Simulation summary

- Mo$_3$Rh$_2$Pt (P3m1, no. 156): r2SCAN density 12.75 g/cm^3, average nearest-neighbour interatomic distance 2.713 angstrom, lattice parameter along the a axis 2.747 angstrom, lattice parameter c 13.73 angstrom, mean distance between the molybdenum site and the 12 closest atoms 2.772 angstrom
- Hf$_2$ZrTi$_3$Nb$_3$Ga$_3$ (Cmm2, no. 35): r2SCAN density 8.316 g/cm^3, average nearest-neighbour interatomic distance 2.821 angstrom, lattice parameter along the a axis 4.768 angstrom, cell length b 14.29 angstrom, lattice parameter c 6.327 angstrom, mean nearest-neighbour (NN) distance of hafnium for a coordination number of 14 3.085 angstrom
- SrSiSO6 (P312): r2SCAN density 4.064 g/cm^3, average nearest-neighbour interatomic distance 1.777 angstrom, lattice parameter along the a axis 4.598 angstrom, lattice parameter c 5.440 angstrom, mean distance between the silicon site and the 6 closest atoms 1.774 angstrom
- Au$_2$Al$_2$Se$_3$Te (C2, no. 5): r2SCAN density 6.556 g/cm^3, average nearest-neighbour interatomic distance 2.464 angstrom, lattice parameter along the a axis 12.64 angstrom, cell length b 6.030 angstrom, lattice parameter c 6.093 angstrom, conventional unit-cell parameter β 117.6 degrees
- SrCu$_2$SiSe$_2$Te$_2$ (C2, no. 5): HSE06 density 5.180 g/cm^3, average nearest-neighbour interatomic distance 2.512 angstrom, lattice parameter along the a axis 9.398 angstrom, cell length b 8.790 angstrom, lattice parameter c 6.450 angstrom, conventional unit-cell parameter β 127.9 degrees
- CsRbH$_4$As$_2$ (Pm, no. 6): r2SCAN density 2.897 g/cm^3, average nearest-neighbour interatomic distance 1.918 angstrom, lattice parameter along the a axis 5.901 angstrom, cell length b 4.748 angstrom, lattice parameter c 7.616 angstrom, conventional unit-cell parameter β 90.14 degrees
- MgTlAsCl$_6$ (P312, no. 149): HSE06 density 3.217 g/cm^3, average nearest-neighbour interatomic distance 2.587 angstrom, lattice parameter along the a axis 6.519 angstrom, lattice parameter c 7.242 angstrom, mean distance between the arsenic site and the 6 closest atoms 2.501 angstrom
- Rb4RhO4 (C2/m): r2SCAN density 4.439 g/cm^3, average nearest-neighbour interatomic distance 2.313 angstrom, lattice parameter along the a axis 9.604 angstrom, cell length b 6.513 angstrom, lattice parameter c 6.327 angstrom, conventional unit-cell parameter β 105.9 degrees
- MgInGa$_4$O$_8$ (F$\bar{4}$3m, no. 216): r2SCAN density 5.808 g/cm^3, average nearest-neighbour interatomic distance 2.025 angstrom, lattice parameter along the a axis 8.547 angstrom, mean nearest-neighbour (NN) distance of gallium for a coordination number of 4 2.017 angstrom, mean nearest-neighbour (NN) distance of indium for a coordination number of 4 2.104 angstrom
- RuAg$_4$ (R$\bar{3}$m, no. 166): r2SCAN density 10.73 g/cm^3, average nearest-neighbour interatomic distance 2.819 angstrom, lattice parameter along the a axis 2.819 angstrom, lattice parameter c 35.92 angstrom, mean distance between the silver site and the 12 closest atoms 2.863 angstrom
- MgCd2BeSe4 (Pm): r2SCAN density 4.760 g/cm^3, average nearest-neighbour interatomic distance 2.433 angstrom, lattice parameter along the a axis 6.787 angstrom, cell length b 4.099 angstrom, lattice parameter c 7.197 angstrom, conventional unit-cell parameter β 90.01 degrees
- MgLa$_2$SiO$_6$ (R$\bar{3}$, no. 148): r2SCAN density 6.399 g/cm^3, average nearest-neighbour interatomic distance 1.961 angstrom, lattice parameter along the a axis 5.399 angstrom, lattice parameter c 13.14 angstrom, mean distance between the silicon site and the 6 closest atoms 1.796 angstrom
- V$_3$Mn (Cmmm, no. 65): r2SCAN density 6.938 g/cm^3, average nearest-neighbour interatomic distance 2.442 angstrom, lattice parameter along the a axis 2.913 angstrom, cell length b 4.226 angstrom, lattice parameter c 8.079 angstrom, mean distance between the V site and its first-shell neighbors 2.669 angstrom
- CdHg2ZnTe2S2 (Amm2): r2SCAN density 6.510 g/cm^3, average nearest-neighbour interatomic distance 2.562 angstrom, lattice parameter along the a axis 4.311 angstrom, cell length b 8.737 angstrom, lattice parameter c 12.17 angstrom, mean nearest-neighbour (NN) distance of tellurium for a coordination number of 4 2.757 angstrom
- Au2O3 (Fdd2): r2SCAN density 11.05 g/cm^3, lattice parameter c 3.903 angstrom [expt.: density 10.61 g/cm³, a = 10.52, b = 12.827, c = 3.838 Å (diffraction, on the paper's own axes)]
- orthorhombic BaSrMgTe₃ (Cmcm): r2SCAN density 4.671 g/cm^3, average nearest-neighbour interatomic distance 3.011 angstrom, lattice parameter along the a axis 4.680 angstrom, cell length b 15.37 angstrom, lattice parameter c 12.50 angstrom, mean distance between the strontium site and the 6 closest atoms 3.333 angstrom